Calculated properties

We ran SCAN on Na2MnGe2Se6 (I4/mcm) and found that its formation energy is -0.71 eV per atom.

When LiH (Fm-3m) (on the r2SCAN structure) is calculated with RPA, the formation energy is -0.48 eV per atom. Measurements on it find a formation enthalpy of -21.666 kcal/mol (NaCl type).

When L21 Ni$_2$HfAl is calculated with r²SCAN, the formation energy is -0.64 eV per atom. When it is measured, the formation enthalpy is -232.8 kJ/mol, or -0.6032 eV/atom (high-temperature direct synthesis calorimetry).

We ran r²SCANh on Rb$_4$Ge(P$_2$Se$_6$)$_2$ (No. 29) and found that its formation energy is -0.69 eV per atom.

When rock-salt RbBr (Fm-3m) is calculated with HSEsol, the formation energy is -1.89 eV per atom. When RbBr (Fm-3m) is measured, the formation enthalpy is -389.2 kJ/mol (298 K, thermochemical table).

We ran LDA on famatinite-type Cu$_3$SbSe$_4$ and found that its formation energy is -0.15 eV per atom. Experiment gives it a formation enthalpy of -178.6 kJ/mol (powder, 298 K, EMF).

We ran revPBE on C15 PrPt$_2$ and found that its formation energy is -1.00 eV per atom.

When lanthanum copper oxysulfide (LaCuOS) (No. 129) is calculated with vdW-DF3-opt2, the formation energy is -2.19 eV per atom.

When Bi2Hg3S2Cl8 (C2/m) is calculated with PBE, the formation energy is -0.76 eV per atom.

We ran PBEsol on cubic lithium sulfide and found that its formation energy is -1.35 eV per atom. In experiments on it, the formation enthalpy is -446.9 kJ/mol, or -1.544 eV/atom (cubic, 298 K).

We ran vdW-DF2 on orthorhombic Ag2SO4 (Fddd) and found that its formation energy is -0.93 eV per atom. As measured, it has a formation enthalpy of -170.5 kcal/mol (II, 298 K).

We ran SCAN on SrCu$_2$O$_2$ (No. 141) and found that its formation energy is -1.53 eV per atom.

We ran HSEsol on BaCuSeF (P4/nmm) and found that its formation energy is -2.26 eV per atom.

When α-quartz germanium dioxide is calculated with optB88-vdW, the formation energy is -1.73 eV per atom. In the lab, it shows a formation enthalpy of -552.3 kJ/mol (hexagonal, 298 K).

We ran BLYP on 1T-hafnium ditelluride (remark: it relaxed far from the starting structure) and found that its formation energy is -0.89 eV per atom.

We ran HSEsol on K3GdF6 (P21/c) and found that its formation energy is -3.42 eV per atom.